First-principles data

According to r²SCAN, La2Ir3Sn5 (space group Ibam, #72) has a modulus of rigidity of 40 GPa and an elastic modulus of 108 GPa.
According to the study of a defect (r²SCAN+rVV10, against HSE06's band edges), interstitial C in CsK2Au3Sb2 (space group R-3m, #166) has a mid-gap defect formation energy in the most favourable chemical-potential limit of 3.97 eV and an interstitial formation energy at mid-gap (elemental reference) of 3.97 eV.
At the r²SCAN level, Mg2Ag6In (space group I4/mmm, #139) shows a cell volume per atom of 18 Å^3/atom.
At the r²SCAN level, Sr13Ir2(01-1) surface (space group P-1, #2) shows a workfunction of 2.6 eV.
According to r²SCAN+rVV10, ZrTaN2 (space group P4/mmm, #123) has a mass per unit volume of 11.12 g cm⁻³, an energy relative to competing phases of 214 meV per atom, a cohesive energy per atom of 7.50 eV/atom and a density of states at the Fermi level of 0.39 per eV per atom.
According to r²SCAN, Hf2WSi2 (space group P4/mbm, #127) has a calculated energy band gap of 0.0 eV.
At the r²SCAN level, CuMg3O4 (space group I4/mmm, #139) shows a mass per unit volume of 4.51 g cm⁻³, an energy relative to competing phases of 44 meV per atom and a cohesive energy per atom of 4.93 eV/atom.
According to r²SCAN, half-Heusler TmNiSb(331) surface (nonmagnetic calculation) (remark: may be polar) has a γ_surf of 1.6 J m-2.
According to r²SCAN+rVV10, Co4Be3Ge (space group P4/mmm, #123) has a heat of formation of -0.2 eV/atom.
According to r²SCAN, YMoO3 (space group Pnma, #62) has a cell volume per atom of 12 Å^3/atom.
At the an estimate of Ce³⁺'s light (r²SCAN+U ΔSCF and a learned potential's force constants) level, CaFe2O4-type SrY2O4 shows an estimated Stokes shift for trivalent cerium of 0.34 eV and an estimated bandwidth of each component of the Ce³⁺ emission doublet at room temperature of 247 meV.
According to r²SCAN, Ca4Ir3O10 (space group P2_1/c, #14) has a heat of formation of -1.9 eV/atom.
According to r²SCAN, Sc10Ga3Sb3 (space group Pmm2, #25) has a heat of formation of -0.8 eV/atom.
At the r²SCAN level, LaNi3PdGa (space group P2/m, #10) shows a magnetic moment of 0.0 μB per atom.
At the r²SCAN level, a neutral O vacancy in CaHfSi2O7 (space group C2, #5) shows a change in total supercell magnetisation on introducing a vacancy of 0.00 Bohr magnetons.
When CuAlSe2 (I-42d) is measured, the electronic permittivity is 6.3 (298 K, from refractive index squared). According to r²SCAN, chalcopyrite CuAlSe2 has an electronic dielectric permittivity εel (r2SCAN meta-GGA) of 6.96.
According to r²SCAN, SrMg2P2 (space group P-3m1) has a magnetic moment of 0.0 μB per atom.
According to r²SCAN+rVV10, La4As3Se (space group I4/mmm, #139) has a heat of formation of -2.0 eV/atom.
At the band alignment in G0W0 (on r²SCAN's bands) level, thortveitite-type Lu2Si2O7(110) surface shows an ionisation energy of the most stable surface (G₀W₀) of 9.19 eV and a depth of the G0W0 conduction band minimum below the vacuum level at the most stable surface of 1.61 eV.
According to r²SCAN, Pd4AlSi(010) surface (space group Pmc2_1, #26) has a workfunction of 4.7 eV.
At the r²SCAN level, LiGa3As2Te2(001) surface (space group P-4m2, #115) shows a VBM depth below vacuum of 3.4 eV.
At the B3LYP level, Zn16O15Se (space group Cm, #8) shows a heat of formation of -1.6 eV/atom.
According to r²SCAN+U, Li4Co3Ti3O7(TeO6)(TeO3) (space group Cm, #8) has a calculated energy band gap of 1.8 eV.
According to r²SCAN+rVV10, Li5Cu2Ge2 (space group P-3m1, #164) (remark: with most of the surface rearranged) has a particle elongation (Gibbs–Wulff construction) of 1, a flatness of the Wulff construction of 1.63, a dominant facet family's share of the equilibrium crystal shape (ECS) area of 44 %, a Wulff-averaged surface energy of 0.804 J m-2, an E_form (5 nm NP) of -0.216 eV/atom and a degree of sphericity of the equilibrium crystal habit of 0.87.